First-principles data

## rhombohedral UVF6 (space group No. 148)
r2SCAN+U results
mean atomic volume: 15.9 A^3/atom

## Na2Mn3Cl8 (space group R-3m)
HSE06 hybrid DFT results
mean atomic volume: 24.5 A^3/atom
experimental value: volume 24.19 Å³/atom (diffraction)